First-principles data

With r2SCAN0, we obtain for AlB2-type titanium diboride a ΔE$_f$ of -1.16 eV atom⁻¹. In experiments on it, the formation enthalpy is -77.4 kcal/mol (298 K, oxygen bomb calorimetry).

With DFT (r2SCAN), we obtain for MnVSe$_3$ (manganese vanadium selenide) (P2$_1$/m) a ΔE$_f$ of -0.87 eV atom⁻¹.

Calculations on zirconium(III) chloride (P6$_3$/mcm) with r2SCAN+D3 yield a ΔE$_f$ of -2.10 eV atom⁻¹. Experiment gives ZrCl3 (phase not stated) a formation enthalpy of -171 kcal/mol, or -1.85 eV/atom (298 K).

Calculations on La$_2$CuSi$_2$ (lanthanum copper silicide) (C2/m) with DFT (r2SCAN) yield a ΔE$_f$ of -0.71 eV atom⁻¹.

With r2SCAN+rVV10, we obtain for Cs$_2$NbAt$_2$Br$_4$ (I4/mmm) a ΔE$_f$ of -1.36 eV atom⁻¹.

With DFT (r2SCAN), we obtain for La$_2$ZnAl$_2$ intermetallic (C2/m) a ΔE$_f$ of -0.45 eV atom⁻¹.

With DFT (r2SCAN), we obtain for CaCo$_2$In$_5$ intermetallic (Immm) a ΔE$_f$ of -0.07 eV atom⁻¹.

With r2SCAN0, we obtain for TiFe intermetallic (Pm-3m) a ΔE$_f$ of -0.12 eV atom⁻¹. As measured, it has a formation enthalpy of -45 kJ/mol (at 298 K, by solution calorimetry).

Calculations on CrCo intermetallic (Pm-3m) with DFT (r2SCAN) yield a ΔE$_f$ of 0.18 eV atom⁻¹.

Calculations on Ti2Pd3Al (P2/m) with DFT (r2SCAN) yield a ΔE$_f$ of -0.68 eV atom⁻¹.

With DFT (r2SCAN), we obtain for K$_2$HgPu$_3$O$_{12}$ (potassium mercury plutonium oxide) (P-1) a ΔE$_f$ of -2.19 eV atom⁻¹.

Calculations on Co$_2$MnO$_6$ (cobalt manganese oxide) (C2/m) with r2SCAN+U+rVV10 yield a ΔE$_f$ of -1.12 eV atom⁻¹.